First-principles data

cubic barium hexafluorogermanate (BaGeF6) (space group Fm-3m, No. 225)
functional: DFT (PBEsol)
average volume per atom: 20.9 Å³/atom
observed: BaGeF6 (R-3m): volume = 13.63 Å³/atom (diffraction)

cubic Rh2Sb (space group Fm-3m, No. 225)
functional: HSEsol
average DOS within approximately ±0.2 eV of the Fermi level: 0.319 states/eV per atom
mean Fermi speed: 9.579 10⁵ m/s

tetragonal Pt8Ta (space group I4/mmm, No. 139)
functional: HSE06 hybrid DFT
average volume per atom: 15.3 Å³/atom

Ti4RuPd (space group P4/mmm)
functional: HISS
bulk elastic modulus: 177 GPa

Sn2GeSi5 (space group P3m1)
functional: DFT (PBEsol)
C33: 163.6 GPa
C44: 35.29 GPa
ν (Hill average): 0.261
Vickers hardness H_V from an empirical formula: 6.063 GPa
v_L (polycrystal): 5.605 km s⁻¹
polycrystalline transverse sound velocity: 3.187 km s⁻¹

orthorhombic Th2HgMgN4 (space group Pmm2, No. 25)
functional: r2SCAN meta-GGA
average volume per atom: 16.3 Å³/atom

Mg2Ga3AlO8 (space group R3m)
functional: r2SCAN+rVV10
remark: doubtful: it includes the strain energy of another functional's geometry
ΔE_f: -2.61 eV/atom

rhombohedral PtCaH2 (space group R-3m, No. 166)
functional: HSE06 hybrid DFT
remark: doubtful: two programs disagree under PBEsol
ρ: 6.761 g/cm³

GeSi2 (space group I41/amd), at 1.5 GPa
functional: GFN1-xTB (tight binding)
average volume per atom: 22.4 Å³/atom

monoclinic Si4Ge3Sn (space group Pm, No. 6)
functional: PET-OMAD-S (machine-learned potential)
ΔE_f: 0.06 eV/atom

orthorhombic CoIrGeSi (space group Pmn2_1, No. 31)
functional: PET-OMat-S (machine-learned potential)
remark: doubtful: it relaxed to a cell whose proportions differ from the given one's by over 8%
ΔE_f: -0.42 eV/atom

tetragonal Ga2Rh3Nb (space group P4/mmm, No. 123)
functional: DFT (PBEsol)
average volume per atom: 14.0 Å³/atom

cubic CuCa2Si (space group Fm-3m, No. 225)
functional: vdW-DF-cx
average DOS within approximately ±0.2 eV of the Fermi level: 0.451 states/eV per atom
mean Fermi speed: 5.100 10⁵ m/s

hexagonal Ti4GeSiC2 (space group P-6m2, No. 187)
functional: DFT (PBEsol)
intrinsic resistivity at 300 K: 16.9 micro-ohm cm

purple plague (AuAl2), under biaxial strain of -1% in the (111) plane
functional: HSE06 hybrid DFT
lowest q = 0 optical phonon frequency ν_opt (minus sign if imaginary): 229.8 cm⁻¹

cubic IrCdNaH6 (space group F-43m, No. 216)
functional: DSH
calculated VBM–CBM gap: 5.35 eV

RbCsMgBr4 (space group I4mm)
functional: r2SCAN meta-GGA
remark: doubtful
directionally averaged hole effective mass (harmonic mean): 1.573 m_0

antifluorite Li2Te (space group Fm-3m)
functional: optPBE-vdW
average volume per atom: 23.2 Å³/atom
observed: volume = 22.93 Å³/atom (diffraction)

orthorhombic Ga3In2Sb5 (space group Imm2, No. 44)
functional: DFT (PBEsol)
lowest q = 0 optical phonon frequency ν_opt (minus sign if imaginary): 34.36 cm⁻¹
lattice thermal conductivity (κ_xx + κ_yy + κ_zz)/3 at 300 K: 9.461 W/mK
mean phonon thermal conductivity κ_ph at 300 K, excluding phonon-isotope scattering: 9.529 W/mK

tetragonal SnCeO4 (space group P4/nmm, No. 129), (2,2) superlattice
functional: LAK
average volume per atom: 12.4 Å³/atom

orthorhombic InSc3YN5 (space group Imm2, No. 44)
functional: HSE06 hybrid DFT
length of lattice vector a: 3.253 Å
unit cell dimension b: 4.613 Å
lattice parameter c: 16.26 Å
ρ: 5.560 g/cm³
average nearest-neighbor distance ⟨d_NN⟩: 2.264 Å

SrMg2PtZn (space group I4mm)
functional: PET-OMat-S (machine-learned potential)
C44: 23.85 GPa
ν (Hill average): 0.313
v_L (polycrystal): 3.576 km s⁻¹
polycrystalline transverse sound velocity: 1.867 km s⁻¹
Debye characteristic temperature from elastic data: 217.9 K

monoclinic Na2CsSbSe3S (space group Cm, No. 8)
functional: DFT (PBEsol)
bulk elastic modulus: 17 GPa

In3Al3Sb5As (space group P3m1)
functional: PET-OMAD-S (machine-learned potential)
Voigt–Reuss–Hill shear modulus: 22.80 GPa
aggregate Young's modulus Y (VRH): 58.86 GPa
C11: 78.42 GPa
C12: 33.40 GPa
C13: 26.74 GPa
C33: 91.63 GPa